Computed values

SevenNet-l3i5+D3(BJ) (machine-learned potential) run on indium oxide (#60) finished: mean atomic volume = 12.6 Å³ per atom; vs observed: In2O3 (R-3c): volume = 12.61 Å³/atom (diffraction)
MACE-MPA-0 (machine-learned potential) run on FeGa4 (#229) finished: mean atomic volume = 16.7 Å³ per atom